Simulation summary

At the HSE12s level, the V_Mo^0 defect (site 1 of 4) in rhombohedral ordered MoS1.5Se0.5 (space group R3m) (36-atom host supercell) shows a calculated widest gap near the Fermi level of 0.858 eV and a calculated gap between filled and empty levels of 0.858 eV. When MoS1.5Se0.5 (alloy, P63/mmc) is measured, the optical gap is 1.79 eV (1 layer, photoluminescence).